According to SCAN, Sr2CaMoO6 (Fm-3m) has a volume of 14.0 Å³/atom. When Sr2CaMoO6 (P21/c) is measured, the volume is 13.79 Å³/atom (diffraction).
At the GFN1-xTB (tight binding) level, Pt shows a volume of 17.3 Å³/atom. In the lab, it shows a volume of 15.08 Å³/atom (diffraction).
According to r²SCAN, fcc Co has a volume of 10.9 Å³/atom. Experiment gives Co (Fm-3m) a volume of 11.13 Å³/atom (291 K, diffraction).
At the GGA-PBEsol level, rutile HfO2 shows a volume of 12.2 Å³/atom. Experimentally, HfO2 (P21/c) has a volume of 11.53 Å³/atom (diffraction).
At the GGA-PBE level, ordered Cd0.5Zn0.5SnSb2 (C2) shows a volume of 34.4 Å³/atom.
According to PW91, LaPdBiSb (P4/nmm) has a volume of 27.1 Å³/atom.
According to WC, wurtzite AlP has a volume of 20.5 Å³/atom.
According to rigid-ion Morse (force field), TiGeO4 (P-42_1m) has a volume of 9.9 Å³/atom.
According to rev-vdW-DF2, 1T-NbSe2 (P-3m1) has a volume of 21.9 Å³/atom. Measurements on NbSe2 (P-6m2) find a volume of 22.24 Å³/atom (diffraction).
According to DFT-LDA, Ge4O5 (I4/m) (remark: doubtful: it relaxed to a cell whose proportions differ from the given one's by over 8%) has a volume of 13.5 Å³/atom.
According to GGA-PBE, Ti3InN4 (Pm-3m) has a volume of 10.5 Å³/atom.
According to DFT-LDA, PbSnS2 (Pmm2) has a volume of 24.1 Å³/atom.
According to rigid-ion Morse (force field), Ti2ZrSnO8 (I-4) has a volume of 11.1 Å³/atom.
According to PET-OMat-S (machine-learned potential), MnNi2Cu (Cmmm) (+1% uniaxial strain parallel to [100]) (remark: doubtful: it relaxed to a cell whose proportions differ from the given one's by over 8%) has a volume of 11.7 Å³/atom.
According to GGA-PBEsol, Co3GeSi2 (Cmmm) (-2% isotropic strain within the (010) plane) has a volume of 10.9 Å³/atom.
At the r²SCAN level, rock salt BaSe (Fm-3m) shows a volume of 36.7 Å³/atom. Measurements on it find a volume of 35.94 Å³/atom (diffraction).
According to BLYP, body-centered cubic Na has a volume of 36.7 Å³/atom. As measured, it has a volume of 37.98 Å³/atom (78 K, diffraction).
According to GGA-PBEsol, TiTaSi4 (F222) (+1% biaxial strain in the (010) plane) has a volume of 14.3 Å³/atom.
According to PET-MAD-S 1.6 (machine-learned potential), Pd2Ni2AuIn5 (Pm) (+1% biaxial strain in the (001) plane) has a volume of 18.7 Å³/atom.
According to GGA-PBE, SnGe6Pb (Pm) (+1% biaxial strain in the (100) plane) has a volume of 28.2 Å³/atom.
According to MACE-MPA-0 (machine-learned potential), Sr2CaTi3O9 (Cmmm) (+1% uniaxial strain parallel to [010]) has a volume of 12.2 Å³/atom.
At the GGA-PBE level, LuYTi2O6 (P4/mmm) shows a volume of 11.7 Å³/atom.
According to GGA-PBE, Pb2SSe (R-3m) has a volume of 28.5 Å³/atom.
According to PBE+D3(BJ), Nb2Se3Te (P-3m1) (P-3m1 order with 20% unlike pairs) has a volume of 21.5 Å³/atom.